First-principles data

When B2O3-I(01-11) is calculated with PET-MAD, the adsorption energy of whole H2O by a learned potential, which relaxed the structures is -1.08 eV.
When a C interstitial (C_i) in magnesium cadmium telluride (Mg3CdTe4) [P-4m2] is calculated with r2SCAN+rVV10, the binding energy of one added C atom is -5.09 eV, the volume that one added C atom takes up is 13.7 Å³ and the change of the cell's net moment with one C atom added is 2 μB.
We ran GGA-PBEsol on theta-Al2O3 and found that its bulk modulus is 192 GPa. In the lab, Al2O3 (phase not stated) shows a bulk modulus of 250.5 GPa (isothermal, ultrasonic).
When La2Cu4Ge3As [P4mm] is calculated with r²SCAN, the bulk modulus is 101 GPa.
We ran r²SCAN on barium thulium oxide (BaTm2O4) [Pnma] and found that its density is 8.59 g/cm³ and its energy above competing phases is -11 meV/atom.
When NiGe8As7Te20 [Cm] is calculated with r2SCAN+rVV10, the density is 6.37 g/cm³, the energy above competing phases is 48 meV/atom, the cohesive energy is 3.04 eV/atom and the states at Fermi level is 0.21 per eV per atom.
We ran RPA, on RPBE's structures on the (010) surface of ZrGe3 [Cmcm] (sites: 1) and found that its adsorption energy of H in the RPA is -0.21 eV.
We ran HSE on calcium niobium oxide (CaNbO4) [P2_1/c] and found that its calculated least direct gap is 3.85 eV, its density is 4.33 g/cm³ and its energy above competing phases is 85 meV/atom.
When calcium aluminum oxide (Ca3Al2O6) [P2_1] is calculated with an estimate of Ce³⁺'s light (PBEsol ΔSCF and a learned potential's force constants) (remark: in a strongly distorted host), the estimated Stokes shift of Ce³⁺ is 0.42 eV and the estimated width of each of Ce³⁺'s two emission bands at 300 K is 270 meV.
When the (11-1) surface of Ba7Cr(O2)8 [Cm] is calculated with r²SCAN (remark: may be polar), the surface energy is 0.39 J/m².
When cesium sodium telluride (CsNaTe) [P4/nmm] is calculated with r2SCAN+rVV10, the volume is 39.5 Å³ per atom.
When Cu2CdGeTe2S2 [C2] is calculated with the study of doping limits (r2SCAN+rVV10, against HSE06's band edges), the n-type doping limit below the conduction-band bottom is 0.49 eV, the p-type doping limit above the valence-band top is -0.04 eV and the lower doping limit is -0.04 eV.
We ran r²SCAN on thorium germanide (Th3Ge2) [P4/mbm] and found that its share of the equilibrium shape on {001} is 1.2 %.
We ran r2SCAN+rVV10 on Ge3TeSe2 [Cmc2_1] and found that its bulk modulus is 30 GPa.
When intermetallic Ti3MoIr2(10-13) [P-3m1] is calculated with r²SCAN, the surface energy is 2.99 J/m².
We ran G0W0 from r2SCAN, with the vacuum from r2SCAN on Sr6MgHf(BO3)6(3-2-12) [R-3] (remark: about 2.0 eV less on a face of like energy) and found that its electron affinity by G0W0 is 0.14 eV and its ionisation energy by G0W0 at the most stable face is 8.07 eV.
We ran r²SCAN on intermetallic ZrRhCu(021) [Cmcm] and found that its work function is 3.48 eV.
When ZnGaAlO4 [Imma] is calculated with HSE, the calculated band gap is 5.09 eV.
When LiTaTeO6 [R3] is calculated with r²SCAN, the net moment is 0.00 μB per atom.
We ran r²SCAN on LiLaSb2 [P4/nmm] and found that its net moment is 0.00 μB per atom.
When yttrium rhodium oxide (YRhO3) [Pnma] is calculated with r2SCAN+rVV10, the bulk modulus is 211 GPa.
When MgCd3Se4 [P-43m] is calculated with HSE06 with spin-orbit coupling where it matters, averaged at 300 K, over all directions, the mean hole mass in HSE06 is 0.86 mₑ.
We ran r²SCAN on copper sulfide (Cu5S4) [I-42m] and found that its bulk modulus is 90 GPa.
We ran r²SCAN on intermetallic Y3Pd2Au3 [P4/mmm] and found that its volume is 20.7 Å³ per atom.